We ran HSE06 on Co4 Ru1 Zr5(110) in P4/mmm (film thickness 6.7 Å) and found that its calculated electronic band gap is 0.0 eV.
When the (11-20) surface of SrCuP in P-6m2 (14.1 Å film) is calculated with HSE06 (remark: doubtful), the calculated electronic band gap is 0.4 eV.
When Se2 Te2 Ti1 Zr1 in P2/m is calculated with HSE06+D3(BJ), the calculated electronic band gap is 0.0 eV.
We ran HISS on CrB-type ScGa(100) (film thickness 7.9 Å) and found that its calculated electronic band gap is 0.0 eV.
When a two-dimensional (2D) nanosheet of S1 Se1 Zr1 in Pmn21 (1 monolayer) is calculated with HSE06+D3, the calculated electronic band gap is 1.5 eV. Experimentally, S1 Se1 Zr1 (P-3m1) has a band gap of 1.46 eV (single crystal, n-type, approximate).
When C2 N1 Ta1 Ti2(10-10) in P-3m1 (film thickness 5.3 Å) is calculated with WC, the calculated electronic band gap is 0.0 eV.
We ran LDA on D022 niobium trialuminide and found that its calculated electronic band gap is 0.0 eV. As measured, NbAl3 (phase not stated) has a band gap of 0 eV (metallic, no gap).
We ran PBEsol on In4 N1 P3 in P3m1 and found that its calculated electronic band gap is 0.0 eV.
When Si1 Ti2 Zn5(100) in Pbam (film thickness 13.7 Å) is calculated with PBEsol, the calculated electronic band gap is 0.0 eV.
When a (010)-oriented slab of In3 Mg1 Sn2 (thickness ≈ 14 Å, indices referred to the ordered cell, Sb substituted for the outermost Sn) is calculated with HSE06, the calculated electronic band gap is 0.0 eV.
When a (100)-oriented slab of potassium manganese fluoride (KMnF3) (thickness ≈ 9 Å, Br substituted for the outermost F) is calculated with HSE06, the calculated electronic band gap is 4.1 eV.
When a sheet of HfTaNb2S8 in C2/m (1 layer) is calculated with r2SCAN+D3(BJ), the calculated electronic band gap is 0.0 eV.
When Lu1 Na1 Se2 in R-3m is calculated with TM, the calculated electronic band gap is 1.9 eV.
We ran HSE03 on Co1 Fe3 In4 Ti8 in P1 and found that its calculated electronic band gap is 0.0 eV.
When fergusonite lanthanum niobate in C2/c is calculated with LDA, the calculated electronic band gap is 3.9 eV. In the lab, it shows a band gap of 4.35 eV (monoclinic fergusonite, powder, UV-vis diffuse reflectance).
We ran LDA on Al3 Ga1 N2 P2 in Cm and found that its calculated electronic band gap is 0.0 eV.
When a (010)-oriented slab of Co1 Ir1 (~8 Å thick ({0001} of the parent hexagonal lattice), outermost Co replaced by Ni) is calculated with HSE06, the calculated electronic band gap is 0.0 eV.
We ran HISS on Cr1 Mo1 N4 Ti2(11-20) in P3m1 (film thickness 5.6 Å) and found that its calculated electronic band gap is 0.0 eV.
We ran HISS on a (001)-oriented slab of Ag4 Cu1 (~11 Å thick ({103} of the parent tetragonal lattice), outermost Ag replaced by Zn) and found that its calculated electronic band gap is 0.0 eV.
We ran HSE06 on Cl6 La1 Na3(11-20) in R-3 (film thickness 3.5 Å) and found that its calculated electronic band gap is 5.7 eV.
We ran TM on CdAlBiTe in Cm and found that its calculated electronic band gap is 0.3 eV.
When Al1 Ca6 Mg5 in Immm is calculated with HSE06, the calculated electronic band gap is 0.0 eV.
We ran HSE06 on NbRuP in Pnma and found that its calculated electronic band gap is 0.0 eV.
When the (100) surface of BaPd2InAl in P4/nmm (9.1 Å film) is calculated with r2SCAN, the calculated electronic band gap is 0.0 eV.